Computed values

| Crystal | Symmetry | Case | Functional | Remark | Result | measured |
|---|---|---|---|---|---|---|
| rhombohedral Cd4SnSe2Te3 | R3m | - | DFT-HSE06 | - | V/N 27 Å³ per atom | - |
| rhombohedral B2NP | R3m | - | r²SCAN+SOC | - | computed E_gap 0.5 eV | - |
| BaZn2Sb | P4mm | - | HISS | - | V/N 30 Å³ per atom | - |
| alpha-cristobalite germanium oxide | P41212 | -0.5% (100) biaxial strain | DFT-HSE06 | - | computed E_gap 5.5 eV | unstrained GeO2 (rutile, P42/mnm): band gap = 4.68 eV |
| trigonal InScN2 | P3m1 | - | DFT (LDA) | - | conduction-band effective mass 0.22 mₑ | - |
| orthorhombic InScYN3 | Imm2 | - | r²SCAN+rVV10 | - | conduction-band effective mass 0.42 mₑ | - |
| tetragonal NiMo | P4/mmm | lattice fixed to that of MoIr | PET-OMat-S (machine-learned potential) | - | lowest zone-centre optic mode frequency (negative when imaginary) 128.9 cm-1 | - |
| tetragonal PtTiZr | I4mm | - | PET-OMat-S (machine-learned potential) | - | isotropic shear modulus μ (Hill approximation) 50.47 GPa; Young's modulus (Voigt–Reuss–Hill average) 135.5 GPa; elastic stiffness c11 202.8 GPa; elastic stiffness c12 124.2 GPa; elastic stiffness c13 121.5 GPa; elastic stiffness c33 161.8 GPa | - |
| SrMg2Sn2 | I4/mmm | - | HISS | without LO-TO splitting | highest optical phonon frequency at Γ 287 cm-1 | - |
| pyrite-type cadmium peroxide | - | - | DFT-HSE06 | - | ΔE_f -0.5 eV per atom | - |
| tetragonal In2AgCuS4 | I-4 | - | DFT-PBEsol | - | lowest zone-centre optic mode frequency (negative when imaginary) 49.40 cm-1 | - |
| cubic RhSi2 | Fm-3m | - | DFT (LDA) | - | ΔE_f -0.6 eV per atom | - |
| tetragonal AlGa3In2P6 | P-4m2 | - | DFT-PBEsol | - | conduction-band effective mass 0.12 mₑ | - |
| HfPtSi | F-43m | at 10 GPa | RS-DDH | - | computed E_gap 1.7 eV | - |
| BaSrTe2 | R3m | - | DFT-HSE06 | - | computed min. direct gap 2.968 eV; directionally averaged hole effective mass (harmonic mean) 0.386 mₑ | - |
| YAlO3 | Pnma | - | DFT-PBEsol | - | V/N 10 Å³ per atom | YAlO3 (P63/mmc): volume = 12.34 Å³/atom (diffraction) |
| hexagonal Al3Pt2Y | P6/mmm | - | DFT-PBEsol | - | ΔE_f -1.0 eV per atom | - |
| tetragonal Al4Sr | I4/mmm | lattice fixed to that of SrMg4 | WC | - | density of states N(E) averaged over approximately E_F ± 0.2 eV 0.581 states/eV per atom | - |
| PdPtBr6 | R-3 | - | DFT-PBEsol | - | V/N 24 Å³ per atom | - |
| NbIrNiZn | I-4m2 | - | PBEsol+DMFT | - | largest persistent d-electron local moment in the paramagnet 0.102 μB; largest instantaneous d-shell magnetic moment 1.719 μB; quasiparticle mass renormalization 1.225 | - |
| RbMgInBr6 | P312 | on the lattice of RbCdInBr6 | DFT-PBEsol | - | lowest zone-centre optic mode frequency (negative when imaginary) 37.32 cm-1; average high-frequency dielectric constant 3.118; long-wavelength index of refraction (isotropic average) 1.766; optical birefringence (extraordinary minus ordinary) -0.154 | - |
| SrCoO6I | P312 | - | DD-RSH-CAM | - | computed E_gap 6.8 eV | - |
| monoclinic TiHfN2Br2 | P2/m | - | DFT (LDA) | doubtful: it includes the strain energy of another functional's geometry | TiNBr–HfNBr mixing energy (R-3m endmembers as reference) 18.12 meV atom⁻¹ | - |
| Rb2SiGeH6 | Pm | - | HISS | - | conduction-band effective mass 0.64 mₑ | - |
| orthorhombic AlInZr2 | Cmmm | - | DFT-HSE06 | - | density of states N(E) averaged over approximately E_F ± 0.2 eV 0.501 states/eV per atom; average Fermi velocity 5.356 10⁵ m/s | - |
| tetragonal MnKCsF2Cl4 | I-4m2 | - | WC | doubtful | directionally averaged hole effective mass (harmonic mean) 1.406 mₑ | - |
| h-BN | P63/mmc | +3% shear strain between [1-100] and [0001] | vdW-DF3-opt2 | doubtful: the differences between the cells may be largely numerical noise or rounding; without LO-TO splitting | highest optical phonon frequency at Γ 1348 cm-1 | unstrained BN (hexagonal, AA' stacking, P63/mmc): highest zone-centre phonon = 1366 cm⁻¹ (Raman spectroscopy) |
| trigonal KScTe2 | P-3m1 | lattice fixed to that of ScAgTe2 | DFT-r2SCAN | - | computed min. direct gap 1.264 eV | - |
| rhombohedral PdMo3Se8 | R-3 | - | DFT-HSE06 | - | density of states N(E) averaged over approximately E_F ± 0.4 eV 0.178 states/eV per atom; electron spin polarization in an energy window around E_F -72.67 %; maximum local spin moment 1.780 μB | - |
| rhombohedral CaMgO2 | R3m | 4 GPa | CAM-B3LYP | - | computed min. direct gap 8.169 eV | - |
| Fr2ScInI6 | Fm-3m | on the lattice of Fr2YInI6 | r²SCAN+D3(BJ)-ATM | - | average high-frequency dielectric constant 4.174; long-wavelength index of refraction (isotropic average) 2.043; optical birefringence (extraordinary minus ordinary) 0.000 | - |
| tetragonal Ni2TaMg | P4/mmm | - | DFT-r2SCAN | - | elastic stiffness c13 69.18 GPa; elastic stiffness c33 172.4 GPa; elastic stiffness c44 51.48 GPa; ν_H 0.294; polycrystalline longitudinal sound velocity 4.599 km/s; v_t (polycrystal) 2.483 km/s | - |